Compound, Symmetry, System, Theory, Remark, Result, measured
tetragonal WCo₂Al, "P4/mmm, no. 123", -, DFT-PBEsol, -, formation enthalpy -0.32 eV atom⁻¹, -
tetragonal TaWAl₄, "P4/mmm, no. 123", -, DFT (r2SCAN), -, "N(E) within ~0.2 eV of EF 0.709 states/eV per atom; ħω_p (directional average) 4.796 eV; Drude ħω_p (ab-plane component) 5.409 eV; intraband plasma frequency ωp (E ∥ c) 3.242 eV; product of resistivity and electron mean free path, averaged over directions 10.04 10⁻¹⁶ Ω m²; basal-plane ρλ 8.130 10⁻¹⁶ Ω m²", -
CrB-type VB, Cmcm, -, DFT-PBEsol, -, "N(E) within ~0.2 eV of EF 0.296 states/eV per atom; mean carrier speed at the Fermi energy 4.003 10⁵ m/s; ħω_p (directional average) 4.207 eV; product of resistivity and electron mean free path, averaged over directions 12.59 10⁻¹⁶ Ω m²", -
tetragonal Cd₂ZnSe₃, "I-4m2, no. 119", -, DFT-PBEsol, doubtful, ε(0) 11.8, -
trigonal Hf₂WCN₂, "P3m1, no. 156", -, PET-MAD-S 1.6 (machine-learned potential), -, polycrystalline shear modulus in the Voigt-Reuss-Hill approximation 179.9 GPa; aggregate Young's modulus Y (VRH) 442.8 GPa; second-order elastic constant C11 531.4 GPa; second-order elastic constant C12 146.2 GPa; second-order elastic constant C13 116.3 GPa; second-order elastic constant C33 647.6 GPa, -
Ba-I, -, -, DFT-PBEsol, -, "N(E) within ~0.2 eV of EF 1.230 states/eV per atom; mean carrier speed at the Fermi energy 3.978 10⁵ m/s; ħω_p (directional average) 3.043 eV; product of resistivity and electron mean free path, averaged over directions 22.56 10⁻¹⁶ Ω m²", -
cubic MgO, "Fm-3m, no. 225", -, PET-OMat-S+D3(BJ) (machine-learned potential), -, bulk modulus B0 157 GPa, "bulk modulus 162.8 GPa (298 K, isothermal)"
alpha-Al, -, -1% biaxial strain parallel to (110), DFT (r2SCAN), "doubtful: the k-mesh, or the interpolation on it, may be too coarse", energy difference ΔE with respect to the unstrained lattice 1.193 meV per atom; mean in-plane normal stress in the tension-positive convention -1.266 GPa, -
body-centered cubic V, -, -, DFT-PBE, -, bulk modulus B0 184 GPa, bulk modulus 162 GPa
tetragonal PdO, P42/mmc, at 15 GPa, DFT (r2SCAN), -, average volume per atom 11.6 Å3/atom, PdO (P42/mmc) at ambient pressure: volume 12.23 Å³/atom (diffraction)
delafossite CuAlO₂, "R-3m, no. 166", -2% biaxial strain parallel to (0001), PET-OMat-S (machine-learned potential), -, average volume per atom 9.9 Å3/atom, unstrained CuAlO2 (R-3m): volume 10.04 Å³/atom (diffraction)
trigonal TiSiC₂, "P3m1, no. 156", under uniaxial strain of +2.25% in the [11-20] direction, DFT (r2SCAN), -, average volume per atom 11.8 Å3/atom, -